DFT results

| formula | space group | system | theory | mean atomic volume [Å^3/atom] | lab value |
|---|---|---|---|---|---|
| PdTi₆Sb₂ | P6̄2m | - | DFT-r2SCAN | 18.0 | - |
| full-Heusler AlFe₂Nb | - | (110) plane strained biaxially by +2% | SevenNet-l3i5 (machine-learned potential) | 13.2 | - |
| ordered W₀.₅Mo₁.₅Nb | Cmmm | - | DFT-HSE06 | 16.2 | - |
| YGe3 | Cmcm | - | DFT-PBEsol | 20.0 | - |
| Ag₂MgGeSe₄ | I4̄ | - | r²SCAN+D3(BJ)-ATM | 25.5 | - |
| CuAuAgSbTe₄ | P222 | - | DFT-r2SCAN | 27.3 | - |
| InAgCu | Cc | - | PET-OMat-S (machine-learned potential) | 17.8 | - |
| Cd4Zn3S5Te2 | R3m | +1% biaxial strain in the (0001) plane | DFT-r2SCAN | 25.6 | - |
| Ba2InRh3O8 | R3m | - | SevenNet-l3i5 (machine-learned potential) | 15.7 | - |
| Mg2IrPtCu4 | I4/mmm | - | MS-B86bl | 13.4 | - |
| InLuSe₂ | R3m | (0001) plane strained biaxially by +1% | PET-MAD-S 1.6 (machine-learned potential) | 28.0 | - |
| InCoSi | P2₁/m | (010) plane strained biaxially by +1% | DFT-r2SCAN | 15.5 | - |
| MgK₂GeSeS₃ | Cm | - | vdW-DF2 | 26.7 | - |
| Zr2Ta2SiGe | Cmcm | - | PET-MAD-S 1.6 (machine-learned potential) | 18.4 | - |
| VTa₂C₂Si | I4mm | - | DFT-PBEsol | 13.0 | - |
| V₄CN | P3̄m1 | - | BEEF-vdW | 10.8 | - |
| SnAlCuSe₄ | I4̄ | (001) plane strained biaxially by +2% | DFT (LDA) | 24.0 | - |
| NbGaO₄ | F4̄3m | - | DFT-r2SCAN | 25.1 | NbGaO4 (C2): volume 12.59 Å³/atom (diffraction) |
| MgRbAsBr₃Cl₃ | P1 | - | BEEF-vdW | 33.4 | - |
| AuAgCl₄ | C2/c | (001) plane strained biaxially by +2% | r²SCAN+D3(BJ)-ATM+SOC | 24.9 | unstrained AuAgCl4 (C2/c): volume 24.88 Å³/atom (diffraction) |
| ordered Ga₀.₂Al₀.₈P | R3m | - | GFN1-xTB (tight binding) | 21.6 | - |
| Cu₅Ge | Cmmm | - | DFT (LDA) | 11.6 | - |
| ordered AlSnSe₁.₅S₀.₅ | Fmm2 | - | DFT-HSE06 | 25.9 | - |
| InAgTi₆ | Pm3̄ | - | DFT-r2SCAN | 17.3 | - |
| Ta₂CdO₆ | C2/m | - | vdW-DF2 | 14.4 | - |
| MoNb₆ | C2/m | - | GFN1-xTB (tight binding) | 18.5 | - |
| HgAlSI | P3m1 | - | PET-MAD-S 1.6+D3(BJ) (machine-learned potential) | 29.1 | - |
| GaAl₂Sc₃N₆ | P3m1 | - | PET-MAD-S 1.6 (machine-learned potential) | 12.5 | - |
| SnRh₂Nb | I4/mmm | - | PET-OMat-S (machine-learned potential) | 16.5 | - |
| Al₃Pt₄Ti | I4/mmm | - | N12 | 14.6 | - |
| Ga₆N₂PAs₃ | P3m1 | - | DFT-PBEsol | 18.3 | - |
| TaPtS3Se | P3m1 | - | rVV10 | 20.6 | - |